First-principles data

crystal; space group; system; method; remark; result; experimental value
ZnGeO₃ ilmenite; -; -; GLLB-SC; -; mean electron effective mass 0.27 m_e; -
Cs2SnGeCl6; P4/mmm; -; DFT-LDA; -; calculated band gap 0.00 eV; -
Sn₂CuAg; P-6m2; -; DFT (PBE); without LO-TO splitting; highest zone-center phonon frequency 199 cm-1; -
anatase TiO2; I41/amd; at 2 GPa; hybrid DFT (HSE06); -; calculated band gap 3.56 eV; TiO2 (anatase, I41/amd) at ambient pressure: band gap 3.3 eV
CuYF₂Cl₂; P4mm; -; vdW-DF-cx; doubtful; hole mass (harmonic mean over directions) 1.063 m_e; -
SnZn₄GeSi₂N₈; P1; -2% uniaxial strain along [100]; DFT (PBE); -; volume 11.5 Å³/atom; -
Ru₃MoTa₂Si₃; Amm2; -; rSCAN; doubtful: the average over energy may be far from the value at the Fermi level itself, and can even change the other way; density of states within about 0.2 eV of the Fermi level 0.625 states/eV per atom; -
HgCd₂S₂Se; P3m1; -; DFT (PBE); -; formation energy -0.46 eV/atom; -
InCdGaO₄; R3m; at 7.5 GPa; DFT-LDA; -; volume 11.9 Å³/atom; -
FeLiPO₄; I-4; no spin; DFT (r2SCAN); -; volume 11.6 Å³/atom; FeLiPO4 (Pnma): volume 10.41 Å³/atom (293 K, diffraction)
YLaO₃; P3m1; +3% biaxial strain in the (0001) plane, other dimensions held; DFT (PBE); -; "energy relative to the unstrained cell 26.26 meV/atom; mean in-plane stress, positive in tension 8.598 GPa"; -
ordered KBr₀.₅I₀.₅; P4/mmm; -; DFT (PBE); -; bulk modulus 14 GPa; -
Al₃Ti₄C₆; P6₃/mmc; -; DFT (PBEsol); -; volume 10.4 Å³/atom; -
NiAs-type CuSn; P6₃/mmc; +2.25% uniaxial strain along [0001], other dimensions held; DFT (PBE); -; "mean distance to the nearest neighbour 2.671 Å; shortest distance from Sn to its first shell of neighbours 2.750 Å; longest distance from Sn to its first shell of neighbours 2.750 Å"; -
ordered TiSi₀.₆₂₅Ge₀.₃₇₅; Pm; +2% biaxial strain in the (001) plane; DFT (PBEsol); -; "longest distance from Si to its first shell of neighbours 2.971 Å; strain normal to the (001) plane -3.824 %"; -
WZ GaAs; -; -; Tersoff (force field); -; "shear modulus (Hill average) 39.20 GPa; Young's modulus (Hill average) 99.86 GPa; energy relative to the zinc blende structure 0.00 meV/atom; Poisson's ratio (Hill average) 0.274; Vickers hardness (empirical estimate) 5.920 GPa; longitudinal speed of sound in a polycrystal 4.863 km/s"; GaAs (F-43m): shear modulus 48.7 GPa, Young's modulus 119 GPa (single crystal), Poisson's ratio 0.24, Knoop hardness 750 kgf/mm² (300 K), longitudinal speed of sound 5.24 km/s
YP; Fm-3m; -; DFT-LDA; -; formation energy -1.75 eV/atom; formation enthalpy -73.7 kcal/mol (NaCl type)
CsCl-type AlIr; -; -; DFT (r2SCAN); -; "Poisson's ratio (Hill average) 0.310; longitudinal speed of sound in a polycrystal 5.441 km/s; transverse speed of sound in a polycrystal 2.855 km/s; elastic Debye temperature 400.1 K"; -
Au₂GeCO; Amm2; -; PBE+D3(BJ); -; density of states within about 0.2 eV of the Fermi level 0.274 states/eV per atom; -
NbFePb₂O₆; Pmm2; spins alternating (001) planes; B3LYP; doubtful: the step to a band edge, which was taken from another method's bands, may not hold here; calculated band gap 2.21 eV; PbFe0.5Nb0.5O3 (perovskite, Cm): band gap 2.67 eV (ceramic)
ordered W₀.₂₅Mo₀.₇₅N; P-3m1; -; PET-MAD-S 1.6 (machine-learned potential); -; bulk modulus 281 GPa; -
SnTiBa₂O₆; P4/mmm; -1% biaxial strain in the (001) plane; rigid-ion Morse (force field); -; volume 13.3 Å³/atom; -
Ni₆Pt₂GeSi₇; Pm; -3% biaxial strain in the (001) plane, other dimensions held; DFT-LDA; -; density of states within about 0.4 eV of the Fermi level 0.302 states/eV per atom; -
PdCo; R-3m; -; revPBE; not the ground state; net magnetic moment 0.00 μB/atom; PdCo (alloy, Fm-3m): saturation moment per atom 1.165 μB (magnetic induction)
MgO; Fm-3m; +4.5% biaxial strain in the (111) plane, other dimensions held; HSE06@PBE; -; calculated smallest direct gap 5.416 eV; unstrained MgO (rock-salt, Fm-3m): band gap 8.0 eV (approximate value)
NaSbO₃; Cmcm; -; BLYP; -; calculated smallest direct gap 1.193 eV; NaSbO3 (ilmenite, R-3): band gap 3.6 eV
HfSi₅N₈; Pm; -; SCAN; doubtful: it includes the strain energy of another functional's geometry; formation energy -1.30 eV/atom; -
MnTe; I-4m2; at 6 GPa; DFT (r2SCAN); -; net magnetic moment 0.00 μB/atom; -
Sc2CuS4; I4/mmm; -; SevenNet-0 (machine-learned potential); -; formation energy -1.03 eV/atom; -
BiCo₂CuO₄; C2/m; at 10 GPa; DFT (PBEsol); -; volume 10.6 Å³/atom; -
high quartz (SiO₂); -; +1% biaxial strain in the (11-20) plane; HSE06@PBE; -; calculated smallest direct gap 7.650 eV; unstrained SiO2 (P42/mnm): optical gap 8.75 eV (single crystal, 290 K, optical absorption threshold)
MgCdSn₃Se₅; Cm; -; DFT (PBE); -; mean distance from the Mg site to its 5 nearest neighbours 2.815 Å; -